As measured, Lu2Si2O7 (C2/m) has an optical gap of 7.15 eV (10 K, exciton peak in synchrotron VUV luminescence excitation).
Task: estimate the r²SCAN result for lutetium disilicate in C2/m.
Answer: calculated band gap 5.3 eV

Q: What does GGA-PBEsol give for magnesium boronitride in P4/mmm (ε_[001] = -1.2%, uniaxial) (remark: without LO-TO splitting)?
A: The top zone-centre optical mode is 1751 cm-1.

Q: What does LDA give for half-Heusler RhTiSb?
A: The E_f is -0.9 eV/atom.

Q: What does r²SCAN give for ZrVC in I-42d?
A: The density of states N(E) averaged over approximately E_F ± 0.4 eV is 0.587 states/eV per atom.

Q: What does rev-vdW-DF2 give for GaCu2BS4 in I-4 (ε_[100] = +4.5%, uniaxial)?
A: The calculated band gap is 1.6 eV.

Q: What does GGA-PBEsol give for ordered Cs0.5Na0.5H in R3m (remark: doubtful: two programs disagree under PBEsol)?
A: The static dielectric constant κ is 15.

Q: What does HSE06+D3(BJ) give for TiTeSe2S2 in P-1?
A: The calculated min. direct gap is 0.459 eV.

Task: estimate the HSE result for Heusler InPt2Sc.
Answer: density of states N(E) averaged over approximately E_F ± 0.2 eV 0.329 states/eV per atom and average v_F 9.791 10⁵ m/s

Task: estimate the r²SCAN result for GaSi5 in P-6m2.
Answer: E_f 0.6 eV/atom

Task: estimate the MN15-L result for Rb2SrOsO6 in Fm-3m.
Answer: electron band mass 0.80 m₀

Q: What does PET-OMat-S+D3(BJ) (machine-learned potential) give for ordered Mg0.5Cd1.5GeO4 in R-3m?
A: The mean atomic volume is 12 Å³ per atom.

Task: estimate the GGA-PBEsol result for NiTl2Br5 in I4mm (remark: doubtful: the gap is so narrow that the bands may be inverted).
Answer: electron band mass 0.76 m₀

Task: estimate the GGA-PBEsol result for KCsAsF6 in P3m1.
Answer: single-crystal elastic constant C33 8.95 GPa, single-crystal elastic constant C44 7.02 GPa, Voigt-Reuss-Hill Poisson ratio ν_VRH 0.253, longitudinal sound speed in the polycrystalline material 2.429 km s⁻¹, transverse acoustic velocity v_T in polycrystalline form 1.396 km s⁻¹ and θ_D from the mean sound velocity 175.4 K

Q: What does GW (G0W0 from r²SCAN) give for Sc2ZnSnO6 in R3 (-1% uniaxial strain along [0001])?
A: The calculated band gap is 5.1 eV.

Task: estimate the GGA-PBEsol result for ordered In0.75Ga0.125Al0.125P in R3m.
Answer: single-crystal elastic constant C13 39.83 GPa, single-crystal elastic constant C33 135.4 GPa, single-crystal elastic constant C44 30.78 GPa, Voigt-Reuss-Hill Poisson ratio ν_VRH 0.287, H_V (empirical estimate) 5.287 GPa and longitudinal sound speed in the polycrystalline material 5.126 km s⁻¹

Task: estimate the LAK result for Ti4GeC2P in P-6m2 (remark: doubtful: the average over energy may be far from the value at the Fermi level itself, and can even change the other way).
Answer: density of states N(E) averaged over approximately E_F ± 0.2 eV 0.376 states/eV per atom